DFT results

Pd3P2S8 [P-3m1], on the r2SCAN+rVV10 structure by r2SCAN0 => computed direct gap Eg^dir 3.68 eV
thortveitite-type Mn2P2O7 [C2/m] by PBE0 => computed direct gap Eg^dir 6.18 eV
HgCs2Se2 [Pbam], on the r2SCAN+rVV10 structure by an optimally tuned hybrid with spin-orbit coupling => computed direct gap Eg^dir 3.84 eV; vs observed: band gap 2.9 eV (powder, diffuse reflectance)
layered Cs3Sb2I9, on the r2SCAN+rVV10 structure by mTASK => computed direct gap Eg^dir 2.05 eV
rock-salt NaF, on the r2SCAN structure by G0W0 from r2SCAN => computed direct gap Eg^dir 11.82 eV; vs observed: band gap 11.6 eV (NaCl structure)
melilite-type MgCa2Si2O7 by r2SCANh => computed direct gap Eg^dir 6.60 eV
ZnCaOS [P63mc], on the r2SCAN structure by r2SCANh => computed direct gap Eg^dir 4.07 eV; vs observed: optical gap 4.5 eV (the peak of the host exciton's band, not its onset, at 10 K, by luminescence excitation spectroscopy, on a powder)
Hg3Cs2I8 [Cm] by r2SCANh => computed direct gap Eg^dir 2.74 eV
SbSeI [Pnma] by PBEsol => computed direct gap Eg^dir 1.30 eV
TiCl4 [P21/c] by revPBE+D3 => computed direct gap Eg^dir 3.29 eV
B1 MnO by BEEF-vdW => computed direct gap Eg^dir 1.78 eV
tetragonal BaTiO3 [P4mm], on the r2SCAN structure by mTASK => computed direct gap Eg^dir 3.30 eV; vs observed: smallest direct gap 3.13 eV (tetragonal, single crystal, 298 K, from k^2 extrapolation, optical absorption edge)
ScGdS3 [Pnma], on the r2SCAN structure by B3LYP => computed direct gap Eg^dir 3.24 eV; vs observed: band gap 2.1 eV (optical band gap)
alpha-Cr2O3, on the r2SCAN+U structure by mBJ => computed direct gap Eg^dir 3.80 eV; vs observed: Cr2O3 (corundum, R-3c): smallest direct gap 3.2 eV (film, 300 K, UV-Vis-IR absorption)
P-phase NbNaO3, on the r2SCAN structure by G0W0 from HSE06 => computed direct gap Eg^dir 4.56 eV; vs observed: smallest direct gap 4.45 eV (295 K, spectroscopic ellipsometry)
Ba2CuTeO6 [C2/m] by r2SCAN+D3 => computed direct gap Eg^dir 1.16 eV